Computed values

ordered HgSnS₀.₅Te₁.₅ [Pmmm]
functional: PET-MAD-S 1.6 (machine-learned potential)
formation energy per atom: -0.20 eV/atom

Ga5AlN6 [P3m1], -0.5% biaxial strain in the (0001) plane
functional: PBEsol+D3(BJ)
harmonic average of the effective mass of holes over crystal directions: 0.509 mₑ

CoNbTe₂, 2D sheet
functional: GGA-PBEsol
remark: without LO-TO splitting
highest-frequency Γ mode without LO–TO splitting: 305 cm⁻¹

ordered Sc₀.₆Ga₀.₄N [C2/m]
functional: r²SCAN
theoretical smallest valence-to-conduction band gap at the same k-point: 1.932 eV

SrCdF4 [R-3m]
functional: GGA-PBEsol
bulk modulus: 89 GPa

ordered PbTi₀.₅Zr₀.₅O₃ [I4mm]
functional: GGA-PBE
mean atomic volume: 14.2 Å³/atom

Sb₂AlP₃ [P6̄m2], on the lattice of Sb2GaP3
functional: GGA-PBEsol
DOS within ~0.2 eV of E_F: 0.320 states/eV per atom

Sn₅C₃Ge₂ [R3m]
functional: PET-OMat-S (machine-learned potential)
formation energy per atom: 0.63 eV/atom

AgLiCl₂ [P4/mmm]
functional: GGA-PBE
formation energy per atom: -0.94 eV/atom

ordered Li₂CdSn₀.₅Ge₀.₅S₄ [Pm], at 1 GPa
functional: MACE-MPA-0 (machine-learned potential)
mean atomic volume: 22.1 Å³/atom

Ta₂O₅ [Cm]
functional: GGA-PBEsol
mean atomic volume: 12.8 Å³/atom
observed: Ta2O5 (Pmmm): volume = 12.73 Å³/atom (diffraction)

MnNaS₂O₈ [P321]
functional: PBE+U
mean atomic volume: 13.7 Å³/atom

ordered In₁.₅Al₀.₅O₃ [R3]
functional: SevenNet-l3i5 (machine-learned potential)
G_VRH: 71.65 GPa
modulus of elasticity (Hill average): 187.7 GPa
elastic stiffness coefficient c11: 294.2 GPa
elastic stiffness coefficient c12: 143.7 GPa
elastic stiffness coefficient c13: 99.97 GPa
elastic stiffness coefficient c33: 227.6 GPa

rock-salt SrTe [Fm3̄m]
functional: HSE
theoretical smallest valence-to-conduction band gap at the same k-point: 3.062 eV
observed: smallest direct gap = 3.6 eV (optical spectroscopy)

ScIn₂P₂Bi [P6̄m2]
functional: r²SCAN+rVV10
theoretical energy gap: 0.00 eV

ordered Sc₀.₅In₀.₅N [Pmmn]
functional: GGA-PBE
softest optical mode frequency at q = 0 (negative if unstable): 106.8 cm⁻¹

InScO₃ [R32]
functional: GGA-PBE
elastic stiffness coefficient c33: 225.2 GPa
elastic stiffness coefficient c44: 66.27 GPa
Poisson's ratio from the Hill-averaged bulk and shear moduli: 0.319
isotropic aggregate V_P: 6.807 km/s
isotropic aggregate V_S: 3.507 km/s
Θ_D (elastic): 501.8 K

VMoSe₄ [P6̄m2], on the lattice of MoVS4
functional: rev-vdW-DF2
DOS within ~0.2 eV of E_F: 0.474 states/eV per atom
spin polarisation of the electronic states near the Fermi level: -8.30 %
maximum site-projected spin moment: 0.285 μB

HfAl₂CaO₆ [R32]
functional: PBE0@PBE
theoretical energy gap: 6.35 eV

Sn₂InCuO₆ [Pmm2], -1.2% uniaxial strain along [001]
functional: HSE03
maximum site-projected spin moment: 0.071 μB

ordered W₀.₂₅Mo₀.₇₅Te₂ [Pm], +3% biaxial strain in the (001) plane
functional: PBE+D3(BJ)
maximum first-shell bond length around molybdenum: 2.977 Å
strain component in the direction normal to (001): -2.648 %

tolbachite (CuCl2) [C2/m], +3% shear strain between [100] and [010]
functional: GGA-PBEsol
magnetic moment per atom: 0.00 μB per atom

Bi2TiAlO6 [Fm-3m]
functional: PW91
remark: doubtful
DOS within ~0.2 eV of E_F: 0.319 states/eV per atom

RbCaBr2I [Pmma], on the lattice of CsCaBr2I
functional: GGA-PBE
theoretical smallest valence-to-conduction band gap at the same k-point: 3.500 eV

NbHf₃O₈ [P4̄m2], -0.8% biaxial strain in the (110) plane
functional: r²SCAN
unit-cell parameter a: 3.551 Å
cell parameter along the c axis: 10.19 Å
crystallographic density D_x: 9.773 g/cm^3
avg. NN distance r_NN: 2.046 Å
shortest bond length from Nb to its first coordination sphere: 2.034 Å
maximum first-shell bond length around niobium: 2.034 Å

CoPtAl2 [P4/mmm]
functional: r²SCAN
DOS within ~0.2 eV of E_F: 0.283 states/eV per atom
average band velocity magnitude at E_F: 7.881 10⁵ m/s
spin polarisation of the electronic states near the Fermi level: 20.12 %
maximum site-projected spin moment: 1.030 μB

TiN, +2.4% biaxial strain in the (001) plane
functional: GFN1-xTB (tight binding)
softest optical mode frequency at q = 0 (negative if unstable): 224.7 cm⁻¹

TaLi₅O₅ [C2/m]
functional: GW (G0W0 from PBE)
theoretical energy gap: 5.72 eV

CuZr [Cm], +2.4% biaxial strain in the (100) plane, other dimensions held
functional: GGA-PBEsol
theoretical energy gap: 0.00 eV

In₃Lu [Pm3̄m], on the lattice of LaIn3
functional: r²SCAN
remark: doubtful
DOS within ~0.2 eV of E_F: 0.398 states/eV per atom
average band velocity magnitude at E_F: 8.175 10⁵ m/s

pyrophanite (TiMnO₃)
functional: GGA-PBE
remark: doubtful
m_e*: 2.41 mₑ

NbTa₂N₃ [P6̄], +1% biaxial strain in the (10-10) plane
functional: GGA-PBEsol
cell parameter along the c axis: 2.925 Å
crystallographic density D_x: 12.07 g/cm^3
avg. NN distance r_NN: 2.078 Å
shortest bond length from N to its first coordination sphere: 2.031 Å
maximum first-shell bond length around nitrogen: 2.183 Å
strain component in the direction normal to (101̄0): -0.715 %